Simulation summary

Task: estimate the r2SCAN0 result for B2 YIr (space group Pm-3m).
Answer: volume 19.8 Å³ per atom
Experiment gives it a volume of 19.65 Å³/atom (diffraction).